CoPtAg2Al4 (space group P4mm) was studied in HSE, where its magnetization M equals 0.13 μ_B/atom. Within MACE-MPA-0 (machine-learned potential), Hg7Se5Te2 (space group R3m) is found to have an elastic stiffness coefficient c44 of 12.31 GPa, a Poisson's ratio (Voigt–Reuss–Hill average) of 0.339, a longitudinal wave velocity of the polycrystalline aggregate of 2.780 km s⁻¹, a polycrystalline shear wave velocity of 1.372 km s⁻¹ and a Debye temperature from elastic constants of 143.2 K. Al7N2P5 (space group I-4m2) was studied in r²SCAN, where its onset energy of strong light absorption (abs. coeff. 10/μm) equals 3.123 eV, its reflectance at 589 nm equals 25.13 %, its real refractive index (589 nm) equals 3.008, its real refractive index (193 nm) equals 2.102 and its 193 nm extinction coefficient equals 2.809. Within GGA-PBEsol, WRu4 (space group I4/m) is found to have a volume per atom of 13.8 A^3/atom. Within AM05, V4AuAlB2 (space group P-6m2) is found to have a D(E) averaged from about 0.2 eV below to about 0.2 eV above EF of 0.469 states/eV per atom. NbMn2S6 (space group C2/m) was studied in rVV10, where its volume per atom equals 18.7 A^3/atom. Within HSE06+D3, C4H12I4N2 (space group P-1) (external pressure of 9 GPa) is found to have an a of 5.886 Å, a lattice parameter b of 6.757 Å, a c-axis lattice parameter of 7.513 Å, a ρ of 4.228 g/cm^3, a mean distance to the closest neighbouring atom of 1.342 Å and a shortest bond length from H to its first coordination sphere of 1.030 Å. Experiment gives C4H12I4N2 (P-1) a = 6.515, b = 7.495, c = 8.13 Å (single crystal, 295 K, single-crystal X-ray diffraction, on the paper's own axes). RuSn4 (space group P3121) was studied in PET-OMat-S (machine-learned potential), where its arithmetic mean of the Voigt and Reuss shear moduli equals 30.62 GPa, its E_Hill equals 80.66 GPa, its elastic stiffness coefficient c11 equals 106.2 GPa, its elastic stiffness coefficient c12 equals 51.08 GPa, its elastic stiffness coefficient c13 equals 55.36 GPa and its elastic stiffness coefficient c33 equals 128.6 GPa. Within r2SCAN+rVV10, TiSnS2Se2 (space group C2/m) is found to have a ρ of 4.707 g/cm^3, a mean distance to the closest neighbouring atom of 2.513 Å, an a of 13.57 Å, a lattice parameter b of 3.585 Å, a c-axis lattice parameter of 6.378 Å and a β (conventional cell) of 118.0 °. Ti8Ir3Ag (space group P4/mmm) (constrained to the Ti8Co3Ag lattice) was studied in r²SCAN, where its calculated E_gap equals 0.00 eV. Pt4Ag3Sn (space group I4/mmm) ((110) in-plane biaxial strain of +1.2%) was studied in GGA-PBEsol, where its volume per atom equals 16.3 A^3/atom. Within r2SCAN+rVV10, FeCoAl2 (space group P4/mmm) (P4/mmm order with 33% unlike pairs) (remark: doubtful) is found to have a magnetization M of 0.17 μ_B/atom. UNI (space group P4/nmm) was studied in rVV10+SOC, where its magnetization M equals 0.57 μ_B/atom. Within GGA-PBEsol, BaGe2O3 (space group C2/c) (external pressure of 2 GPa) is found to have a volume per atom of 17.8 A^3/atom. Hf6SnBi2 (space group P-62m) (-1.5% strain applied along the [0001] axis) was studied in r²SCAN, where its calculated E_gap equals 0.00 eV. C5H4N2O3S2 (space group P-1) was studied in HSE06+D3, where its calculated smallest valence-to-conduction band gap at the same k-point equals 3.459 eV. Si2SO3 (space group P1) (P1 order with 42% unlike pairs) was studied in vdW-DF3-opt1, where its calculated E_gap equals 4.25 eV. Zr2PdSi2 (space group P4/mbm) was studied in BEEF-vdW, where its formation energy equals -0.90 eV atom⁻¹. SnO (space group P63mc) was studied in GLLB-SC, where its calculated E_gap equals 2.16 eV. Measurements on SnO (P4/nmm) find a band gap of 0.7 eV (indirect, optical absorption). UMn2 (space group Imma) was studied in SevenNet-0 (machine-learned potential), where its volume per atom equals 14.3 A^3/atom. Experimentally, UMn2 (Imma) has a volume of 15.13 Å³/atom (diffraction). HfZr2TiTe8 (space group P2/m) was studied in rVV10, where its formation energy equals -0.77 eV atom⁻¹. Within RPA@r2SCAN, ZnPd2In (space group P63/mmc) (remark: doubtful: it includes the strain energy of another functional's geometry) is found to have a formation energy of -0.43 eV atom⁻¹. BaAu2 (space group P6/mmm) (constrained to the BaGe2 lattice) was studied in r2SCAN+SOC, where its D(E) averaged from about 0.2 eV below to about 0.2 eV above EF equals 0.479 states/eV per atom. Within r²SCAN, Ti (space group Fm-3m) is found to have an elastic stiffness coefficient c44 of 67.08 GPa, a Poisson's ratio (Voigt–Reuss–Hill average) of 0.341, a longitudinal wave velocity of the polycrystalline aggregate of 6.006 km s⁻¹, a polycrystalline shear wave velocity of 2.949 km s⁻¹ and a Debye temperature from elastic constants of 380.7 K. Experiment gives Ti (P63/mmc) a Poisson's ratio of 0.32 (commercially pure) and a transverse speed of sound of 3182 m/s (293 K). Experiment gives Ti (hcp, P63/mmc) a longitudinal speed of sound of 6260 m/s and a Debye temperature of 430 K. Sc4TaCd5 (space group P4/mmm) was studied in HSE, where its bulk modulus equals 78 GPa. Within HSE, BiAsO4 (space group I41/a) is found to have a calculated E_gap of 4.37 eV. Within GGA-PBEsol, MgMnCoPt (space group P-42m) (ε_biax = +2% in the (100) plane, all other strains zero) is found to have a D(E) averaged from about 0.4 eV below to about 0.4 eV above EF of 0.897 states/eV per atom, a spin polarization P close to the Fermi level of 4.90 %, a maximum site-projected spin moment of 3.231 Bohr magnetons, a ΔE vs. the undeformed cell of 10.75 meV atom⁻¹ and an average in-plane normal stress (+ tensile, − compressive) of 5.804 GPa. Within rev-vdW-DF2, Ga2Te5 (space group Cmc2_1) (+1.6% strain applied along the [100] axis) is found to have a volume per atom of 32.2 A^3/atom. TaCo5 (space group P-62m) was studied in GGA-PBEsol, where its D(E) averaged from about 0.2 eV below to about 0.2 eV above EF equals 1.048 states/eV per atom, its spin polarization P close to the Fermi level equals -31.88 % and its maximum site-projected spin moment equals 0.945 Bohr magnetons. Within GGA-PBEsol, Ni2Ge3Si (space group Aem2) is found to have a formation energy of -0.27 eV atom⁻¹. AgPd2Zn (space group Fm-3m) (on the lattice of MgPd2Zn) was studied in HSE, where its D(E) averaged from about 0.2 eV below to about 0.2 eV above EF equals 0.132 states/eV per atom. InScN2 (space group P3m1) was studied in SevenNet-0 (machine-learned potential), where its bulk modulus equals 149 GPa.